HfTi2Cr2N5 in R3m, rhombohedral (R3m-type order, 20% pairs of dissimilar atoms) was studied in HSEsol, where its calculated bandgap energy equals 0.00 eV. Within r2SCAN, Mg4NiPtS8 in C2/m, monoclinic (-0.8% [100] uniaxial strain) is found to have a cell volume per atom of 19.3 Å^3/atom. Within LAK, Au3NbS3Se in R3m, rhombohedral (remark: doubtful: it includes the strain energy of another functional's geometry) is found to have a formation energy per atom of -0.43 eV/atom. LiGaCl3Br in P1, triclinic was studied in PBEsol, where its formation energy per atom equals -1.37 eV/atom. SrAu2Zn2 in P4/nmm, tetragonal was studied in MACE-MPA-0 (machine-learned potential), where its Voigt–Reuss–Hill shear modulus equals 12.47 GPa, its Young's modulus (Voigt–Reuss–Hill average) equals 34.84 GPa, its elastic modulus C11 equals 82.38 GPa, its elastic modulus C12 equals 29.98 GPa, its elastic modulus C13 equals 55.12 GPa and its elastic modulus C33 equals 67.97 GPa. Within r2SCAN, CrPt in P4/mmm, tetragonal (-1% [001] uniaxial strain) is found to have a DOS near EF (about ±0.4 eV) of 1.149 states/eV per atom, a maximum local spin moment of 3.103 Bohr magnetons, a total energy per atom referenced to zero strain of 1.024 meV per atom and a uniaxial stress σ (positive in tension) of -2.159 GPa. Experiment gives unstrained CrPt (CuAuI type, P4/mmm) an ordered moment of 2.24 μB (for Cr, 300 K, atomically ordered). AsS2 in C2/m, monoclinic (+2% [010] uniaxial strain) was studied in optPBE-vdW, where its directionally averaged hole effective mass (harmonic mean) equals 0.454 m_e, its total energy per atom referenced to zero strain equals 1.962 meV per atom and its uniaxial stress σ (positive in tension) equals 1.298 GPa. zinc-blende cadmium(II) sulfide in F-43m, cubic (+1% [110] uniaxial strain) was studied in PBEsol, where its cell volume per atom equals 24.8 Å^3/atom. In the lab, unstrained CdS (F-43m) shows a volume of 24.81 Å³/atom (diffraction). Within LDA, In2CuAu3Sn3 in P3m1, trigonal (remark: doubtful: it includes the strain energy of another functional's geometry) is found to have a formation energy per atom of -0.16 eV/atom. Within HSEsol, PbRuO3 in P21/m is found to have a bulk elastic modulus of 90 GPa. When PbRuO3 (orthorhombic perovskite Pbnm, Pnma) is measured, the bulk modulus is 189.8 GPa (powder, 300 K, synchrotron XRD in diamond anvil cell). zinc orthotitanate in P4_322, tetragonal was studied in DSH, where its calculated bandgap energy equals 5.36 eV. Measurements on Zn2TiO4 (cubic inverse spinel, Fd-3m) find an optical gap of 3.44 eV (direct Tauc plot, phase assigned within multiphase powder, diffuse reflectance Tauc plot). TiFe3Al2 in P4/mmm (-1.2% biaxial strain in the (001) plane) was studied in EAM (force field), where its cell volume per atom equals 13.8 Å^3/atom. CoCu4Al7 in Cmm2, orthorhombic (external pressure of 8 GPa) was studied in r2SCAN, where its calculated bandgap energy equals 0.00 eV. Within r2SCAN, CaWO4 in I41/a (-3% uniaxial strain along [001]) is found to have a lattice parameter along the a axis of 5.294 angstrom, a lattice parameter c of 11.02 angstrom, a crystal density of 6.192 g/cc, a mean NN distance of 1.899 angstrom, a shortest O–neighbor distance in the first coordination shell of 1.799 angstrom and a d_max from O to its first coordination shell of 1.799 angstrom. Experimentally, unstrained CaWO4 (scheelite, I41/a) has a density of 6.119 g/cm³ (single crystal, 298 K). Experimentally, unstrained CaWO4 (tetragonal, I41/a) has a = 5.251, c = 11.403 Å. Within HSE06, Mg2Zn4SSe5 in Cm, monoclinic is found to have a formation energy per atom of -1.07 eV/atom. Within r2SCAN+D3(BJ), C7H4Br2O in P2_1, monoclinic is found to have a calculated bandgap energy of 2.63 eV.